Computed values

Sc2NF2Br (No. 187) by LDA => calculated E_gap 1.64 eV
WVSeTe3 (No. 156), (0001) in-plane biaxial strain of +1.2% by rev-vdW-DF2 => calculated E_gap 0.00 eV
TaVCrC (No. 164), at a pressure of 3 GPa by PBE => calculated E_gap 0.00 eV
Rb2GeS3 (C2/m), +1% biaxial strain in the (100) plane by PBE0@PBE => calculated E_gap 4.05 eV
rutile germanium oxide by GW (G0W0 from PBE) => calculated E_gap 3.32 eV [measured: band gap = 4.6 eV (rutile, single crystal, spectroscopic ellipsometry)]
CdHg5Te6 (No. 157) by PBEsol => calculated E_gap 0.00 eV
E-phase TiNiSi, [010] axis strained uniaxially by +1.5% by PBE => calculated E_gap 0.00 eV
Sr3SiSe (P3m1), at 1 GPa by r2SCANh => calculated E_gap 1.29 eV
CdBe3Se2Te2 (No. 6) by BLYP+D3 => calculated E_gap 2.09 eV
ordered Sn0.5Ge2.5Pb2 (No. 119) by PBEsol => calculated E_gap 0.00 eV
GeSnS4, sheet, on the lattice of GeSnSe4 by HSE06+D3(BJ) => calculated E_gap 1.91 eV
Pt4Ni2Ge2Si (No. 38), -3% (001) biaxial strain, out-of-plane dimension fixed by PBE => calculated E_gap 0.00 eV